tetragonal MgWO4 [I4_1/amd] by MACE-MPA-0 (machine-learned potential) (remark: without LO-TO splitting) -> highest zone-center phonon 949 cm⁻¹; vs expt.: MgWO4 (wolframite, P2/c): highest zone-centre phonon 916.8 cm⁻¹ (highest Raman-active mode (Ag); infrared modes not listed, Raman spectroscopy)
hexagonal ordered Si0.5Ge0.5 [P-6m2] by PBE (remark: without LO-TO splitting) -> highest zone-center phonon 454 cm⁻¹; vs expt.: Si0.5Ge0.5 (diamond-type random alloy, Fd-3m): highest zone-centre phonon 490 cm⁻¹ (film, 300 K, Raman scattering)
Cd2SSe [P3m1], at 2 GPa by SevenNet-l3i5 (machine-learned potential) (remark: without LO-TO splitting) -> highest zone-center phonon 255 cm⁻¹
tetragonal ordered GaP0.75As0.25 [P-4m2] by LDA (remark: without LO-TO splitting) -> highest zone-center phonon 379 cm⁻¹
hexagonal CaCdGeP2 [P6_3mc] by PBEsol (remark: without LO-TO splitting) -> highest zone-center phonon 305 cm⁻¹
trigonal Au3In4Sn2 [P-3m1], ordered P-3m1 structure with 67% unlike-atom pairs by PET-OMat-S (machine-learned potential) (remark: without LO-TO splitting) -> highest zone-center phonon 119 cm⁻¹
cubic CaB6 [Pm-3m] by PET-OMAD-S (machine-learned potential) (remark: without LO-TO splitting) -> highest zone-center phonon 1257 cm⁻¹; vs expt.: highest zone-centre phonon 1279 cm⁻¹ (powder, Raman at ambient pressure)
hcp Co by LDA (remark: without LO-TO splitting) -> highest zone-center phonon 283 cm⁻¹
hexagonal BN, +0.75% shear deformation between [11-20] and [1-100] by rev-vdW-DF2 (remark: without LO-TO splitting) -> highest zone-center phonon 1351 cm⁻¹; vs expt.: unstrained BN (hexagonal, P63/mmc): highest zone-centre phonon 1370 cm⁻¹ (Lorentz oscillator parameters from literature infrared data)
tetragonal CsO2 [I4/mmm], -2% biaxial strain in the (001) plane by SevenNet-l3i5 (machine-learned potential) (remark: without LO-TO splitting) -> highest zone-center phonon 1113 cm⁻¹; vs expt.: unstrained CsO2 (I4/mmm): highest zone-centre phonon 1136 cm⁻¹ (single crystal, Raman)
CdHgSSe [P3m1] by MACE-MPA-0 (machine-learned potential) (remark: without LO-TO splitting) -> highest zone-center phonon 223 cm⁻¹
tetragonal Fe2CoAu [P4/mmm] by SevenNet-l3i5 (machine-learned potential) (remark: doubtful: it relaxed to a cell whose proportions differ from the given one's by over 8%; without LO-TO splitting) -> highest zone-center phonon 343 cm⁻¹
rhombohedral InGaSeTe [R3m], (0001) plane strained biaxially by +1.5% by PBE+D3(BJ) (remark: without LO-TO splitting) -> highest zone-center phonon 245 cm⁻¹
tetragonal WSi2, (100) plane strained biaxially by -1.5% by PBE (remark: without LO-TO splitting) -> highest zone-center phonon 460 cm⁻¹; vs expt.: WSi2 (I4/mmm): highest zone-centre phonon 450 cm⁻¹ (film, Raman scattering)
triclinic Ge6STe5 [P1] by SevenNet-0 (machine-learned potential) (remark: without LO-TO splitting) -> highest zone-center phonon 210 cm⁻¹
tetragonal CoSn2 [I4/mcm], (001) plane strained biaxially by +3% by PET-OMat-S (machine-learned potential) (remark: without LO-TO splitting) -> highest zone-center phonon 205 cm⁻¹
tetragonal Rb2Mg2SbBi [P4mm], under uniaxial strain of +2% in the [001] direction by PET-MAD-S 1.6 (machine-learned potential) (remark: without LO-TO splitting) -> highest zone-center phonon 252 cm⁻¹
GaAlAsSb [R3m] by SevenNet-l3i5 (machine-learned potential) (remark: without LO-TO splitting) -> highest zone-center phonon 293 cm⁻¹
monoclinic Fe3PtNi8 [C2/m] by MACE-MPA-0 (machine-learned potential) (remark: without LO-TO splitting) -> highest zone-center phonon 279 cm⁻¹
2H-WSe2 [P6_3/mmc], under uniaxial strain of -0.8% in the [1-100] direction by GFN1-xTB (tight binding) (remark: without LO-TO splitting) -> highest zone-center phonon 312 cm⁻¹; vs expt.: unstrained WSe2 (P63/mmc): highest zone-centre phonon 310 cm⁻¹ (resonant Raman scattering)
GeBi2STe3 [R3m] by LDA (remark: without LO-TO splitting) -> highest zone-center phonon 210 cm⁻¹
hexagonal ordered W0.5Mo0.5Se2 [P-6m2] by GFN1-xTB (tight binding) (remark: without LO-TO splitting) -> highest zone-center phonon 305 cm⁻¹
cubic Sn3N4 [I-43d] by rev-vdW-DF2 (remark: without LO-TO splitting) -> highest zone-center phonon 667 cm⁻¹
tetragonal ordered Zr0.5Ti0.5O2 [I-4m2], (001) plane strained biaxially by -1.6% by PBE (remark: without LO-TO splitting) -> highest zone-center phonon 668 cm⁻¹; vs expt.: unstrained Zr0.5Ti0.5O2 (zirconium titanate, Zr/Ti disordered, Pbcn): highest zone-centre phonon 790 cm⁻¹ (powder, Raman spectroscopy)
β′-ZnAg [Pm-3m] by PBEsol (remark: without LO-TO splitting) -> highest zone-center phonon 162 cm⁻¹
cubic Laves phase MgZn2 by r2SCAN+SOC (remark: without LO-TO splitting) -> highest zone-center phonon 277 cm⁻¹
hexagonal CoSe [P6_3/mmc], under uniaxial strain of -2.4% in the [0001] direction by r2SCAN (remark: without LO-TO splitting) -> highest zone-center phonon 251 cm⁻¹
AlN [F-43m] by PBE (remark: without LO-TO splitting) -> highest zone-center phonon 636 cm⁻¹; vs expt.: AlN (F-43m): highest zone-centre phonon 646 cm⁻¹ (film, infrared spectroscopic ellipsometry)
hexagonal GeC [P6_3mc], lattice parameters set to SiC values by PBE (remark: without LO-TO splitting) -> highest zone-center phonon 887 cm⁻¹
orthorhombic In2GaPAs2 [Imm2], (100) plane strained biaxially by +1% by PBE (remark: without LO-TO splitting) -> highest zone-center phonon 300 cm⁻¹
cubic C [Fd-3m], biaxially strained by -1.5% in the (001) plane, cell otherwise fixed by r2SCAN (remark: without LO-TO splitting) -> highest zone-center phonon 1366 cm⁻¹; vs expt.: unstrained C (diamond, Fd-3m): highest zone-centre phonon 1332 cm⁻¹ (single crystal, Raman)
tetragonal Na2CdF2Cl2 [P4/mmm] by PET-MAD-S 1.6+D3(BJ) (machine-learned potential) (remark: without LO-TO splitting) -> highest zone-center phonon 528 cm⁻¹